DFT results

NaLi2MoF6 (sodium lithium molybdenum fluoride) [#148] | DFT-PBEsol | highest spin magnetic moment among all atomic sites: 1.917 μB
Pd3Mg intermetallic [#69] | DFT (LDA) | D(E) averaged from about 0.4 eV below to about 0.4 eV above EF: 0.826 states/eV per atom
Hf2Se3 (hafnium selenide) [#148], neutral Hf vacancy defect (VHf) (site 1 of 3), periodic cell with 30 atoms | r2SCAN-L | D(E) averaged from about 0.4 eV below to about 0.4 eV above EF: 0.390 states/eV per atom
MgPd14In intermetallic [#123], neutral O in an interstitial position (O_i), pure-element reservoirs, 32-atom supercell | DFT-r2SCAN | defect formation enthalpy ΔHf: 0.34 eV
BaAuIn3 intermetallic [#107], neutral Au antisite on the In site (AuIn) (5-fold site), pure-element reservoirs, 25-atom supercell | r2SCAN+SOC (remark: doubtful: it includes the strain energy of another functional's geometry) | defect formation enthalpy ΔHf: -0.07 eV
Zr3C2O [#12], (010) face, 9.8-Å-thick slab | BEEF-vdW (remark: doubtful: it includes the strain energy of another functional's geometry) | γ_surf: 2.28 J/m²
alpha-lithium antimonide, Hg-on-Li substitution (HgLi) (9-fold site), 4.17% Hg doping | DFT-r2SCAN | cell length a: 4.688 Å | cell parameter along the c axis: 8.354 Å | average distance from the dopant site to its 9 nearest neighbors: 2.972 Å
Ti6In2N (titanium indium nitride) [#225], (111) face, 14.3-Å-thick slab | DFT-r2SCAN | electron work function: 4.54 eV
Zr4CSb2As [#164], (11-20) face, 3.6-Å-thick slab | DFT-r2SCAN | average nearest-neighbor distance ⟨dNN⟩: 2.528 Å | slab thickness d between the centres of the outermost atoms: 3.199 Å | closest atom–atom distance: 2.197 Å
Hf3Nb2Mo3C4 (hafnium niobium molybdenum carbide) [#156] | DFT-HSE06 | D(E) averaged from about 0.4 eV below to about 0.4 eV above EF: 0.546 states/eV per atom
CaAgGe2 (calcium silver germanide) [#62], (001) face, 11.1-Å-thick slab | DFT-PBEsol | γ_surf: 0.50 J/m²
Nb2Mo3S7Se3 [#8], neutral Nb antisite on the Mo site (NbMo) (next to 3 S and 3 Se), pure-element reservoirs, 45-atom supercell | DFT-r2SCAN (remark: doubtful: it includes the strain energy of another functional's geometry) | defect formation enthalpy ΔHf: -0.64 eV
Mg2Ga intermetallic [#189], Pb-on-Mg substitution (PbMg) (13-fold site), 1 out of 18 | DFT (LDA) (remark: doubtful) | D(E) averaged from about 0.4 eV below to about 0.4 eV above EF: 0.333 states/eV per atom
ordered Hf0.25Zr0.75S2 [#166] | r2SCAN+D3(BJ) | mh* (harmonic average over directions): 0.789 m₀
CdHfF6 (cadmium hafnium fluoride), film, in (001) orientation,, approx. thickness 8 Å, H instead of the outermost F | optPBE-vdW | VBM depth below vacuum: 7.25 eV
MoRuCoAl9 intermetallic [#146] | DFT-r2SCAN (remark: doubtful: the run may have ended in a false, metastable or unconverged electronic or spin state) | D(E) averaged from about 0.4 eV below to about 0.4 eV above EF: 0.314 states/eV per atom | DOS spin polarization near EF: -39.89 %
ordered YZn2Ga0.5Al1.5 [#115] | DFT-r2SCAN | D(E) averaged from about 0.4 eV below to about 0.4 eV above EF: 0.226 states/eV per atom
ScZr2In3 intermetallic [#65], (100) face, 13.2-Å-thick slab | DFT-PBEsol | electron work function: 3.90 eV
CsRb3OBr2 [Immm] | vdW-DF-C09 (remark: doubtful: it includes the strain energy of another functional's geometry) | mixing energy relative to Rb4OBr2 and Cs4OBr2 in the I4/mmm structure: 20.50 meV/atom
KCdSbCl6 [#149], (11-20) face, 13.7-Å-thick slab | DFT-r2SCAN | γ_surf: 0.15 J/m²
L10 NiFe | DFT-r2SCAN | cell length a: 2.514 Å | cell parameter along the c axis: 3.530 Å; vs measured: a = 2.533, c = 3.582 Å (diffraction)
Pd7SeTe8 [#12], middle impurity pair | r2SCAN+SOC (remark: doubtful: it includes the strain energy of another functional's geometry) | binding energy Eb of the defect pair (negative for attraction): -0.372 eV
HfZrO3 [C2/m] | DFT-PBEsol | V/N: 12.7 Å³/atom
Ti3RuPd4 intermetallic [#123], neutral O in an interstitial position (O_i), periodic cell with 32 atoms | DFT-PBEsol | D(E) averaged from about 0.4 eV below to about 0.4 eV above EF: 0.572 states/eV per atom